HgIn2Se4 (I-4) | r²SCAN+rVV10 | volume per atom: 28.6 Å3/atom [measured: volume 28.00 Å³/atom (diffraction)]
BaSr<sub>2</sub>In<sub>6</sub>O<sub>12</sub> (P-6, hexagonal) | HSE | theoretical direct band gap: 3.56 eV | theoretical band gap in the presence of spin-orbit coupling: 3.45 eV
SnGeO4 (I41md) | r²SCAN | theoretical electronic band gap: 1.92 eV
Zr2TcRu (Fm-3m), (110) surface | r²SCAN | E<sub>ads</sub>(H) from r2SCAN: -1.203 eV
Hg<sub>2</sub>ZnTeS<sub>2</sub> (Cmc2<sub>1</sub>, orthorhombic) | r²SCAN+rVV10 | flatness of the equilibrium crystal shape: 1.02 | Wulff area fraction of the main facet family: 30 % | weighted surface energy of the Wulff shape: 0.377 J m⁻² | formation energy of a 5 nm nanoparticle: -0.287 eV/atom
SrAg (Pnma, orthorhombic) | r²SCAN | G-modulus: 15 GPa | elastic modulus (E): 39 GPa
VFe<sub>4</sub>(010) surface (Fmmm, orthorhombic) | r²SCAN | E<sub>vac</sub> − E<sub>F</sub>: 4.78 eV
Cu<sub>3</sub>SiTe<sub>4</sub> (I-42m, tetragonal) | r²SCAN | G-modulus: 22 GPa | elastic modulus (E): 60 GPa
AgAl<sub>5</sub>Te<sub>8</sub> (P-42m, tetragonal) | DD-r²SCANH with spin-orbit coupling | theoretical electronic band gap: 1.93 eV
pyrochlore Y2Ge2O7 (Fd-3m) | r²SCAN | bulk modulus: 216 GPa
TaWS4 (Pm) | r²SCAN+rVV10 | ionisation energy of a free-standing layer: 6.02 eV | work function difference ΔΦ between the two faces of a free-standing layer: 0.00 eV | theoretical E<sub>g</sub>(monolayer) − E<sub>g</sub>(bulk): 0.00 eV | areal magnetization of an isolated monolayer: 0 μB per nm² | E<sub>exf</sub>: 24.4 meV/Å^2
BeSe (P6<sub>3</sub>/mmc, hexagonal) | r²SCAN | heat of formation: -0.37 eV/atom